- WMo2 (space group #69), (100) in-plane biaxial strain of -2%: CHGNet 0.3.0 (machine-learned potential) volume 15.9 Å³/atom
- Na2CoAlO4 (space group #12), -2.4% uniaxial deformation along [001], cell otherwise fixed: PBEsol mean NN distance 2.000 Å, minimum distance from Co to its nearest neighbors 1.925 Å, d_max from Co to its first coordination shell 1.931 Å
- YPbPSe (space group #123): r2SCAN near-Fermi-level density of states (DOS, window half-width ≈ 0.2 eV) 0.025 states/eV per atom
- Mg2SnSiN4 (space group #82), (100) in-plane biaxial strain of +1.5%: PBE volume 12.7 Å³/atom
- InB2N2P (space group #156): PBE0 computed direct band gap 1.080 eV
- PdPtTe2 (space group #164), +1.2% uniaxial strain parallel to [1-100]: PBE near-Fermi-level density of states (DOS, window half-width ≈ 0.2 eV) 0.553 states/eV per atom, E_strained − E_unstrained 0.548 meV atom⁻¹, tension-positive uniaxial stress 0.626 GPa
- Cu2CdZnO4 (space group #123): MACE-MPA-0 (machine-learned potential) c44 49.62 GPa, isotropic Poisson ratio (VRH) 0.387, polycrystalline P-wave velocity 5.377 km s⁻¹, polycrystalline transverse sound velocity 2.307 km s⁻¹, elastic Debye temperature θD 350.7 K
- PdNi (space group #221): MACE-MPA-0 (machine-learned potential) (remark: without LO-TO splitting) top zone-centre optical mode 197 cm⁻¹
- Sr2ZrSnO6 (space group #127): LAK (remark: doubtful: it includes the strain energy of another functional's geometry) formation energy -3.12 eV per atom
- wurtzite aluminum antimonide: LDA (remark: doubtful) εs 12.9; vs experiment: AlSb (F-43m): static permittivity = 12.04
- MgZnGeSb2 (space group #187), under 1.5 GPa pressure: WC volume 25.7 Å³/atom
- Pt3ZnO4 (space group #223): LDA (remark: doubtful: it includes the strain energy of another functional's geometry) formation energy -0.75 eV per atom
- wurtzite zinc selenide: PBEsol calculated density 5.336 g cm⁻³, mean NN distance 2.442 Å, cell length a 3.982 Å, cell parameter along the c axis 6.543 Å, ⟨d⟩ from the Se site to its 4 NNs 2.444 Å; vs experiment: density = 5.26 g/cm³ (wurtzite, 300 K), a = 3.996, c = 6.53 Å (hexagonal)
- Chevrel-phase LiMo6Se8: PBEsol cell length a 9.508 Å, cell parameter along the c axis 11.31 Å, calculated density 6.833 g cm⁻³, mean NN distance 2.523 Å, minimum distance from Se to its nearest neighbors 2.512 Å, d_max from Se to its first coordination shell 2.635 Å
- ZrSnS4, nanosheet: HSE06 CBM depth below vacuum 6.03 eV
- MoReS2Te2 (space group #156), (0001)-plane biaxial strain: -4.5%, cell clamped out of plane: PBE+D3(BJ) mean NN distance 2.485 Å, minimum distance from S to its nearest neighbors 2.342 Å, d_max from S to its first coordination shell 2.371 Å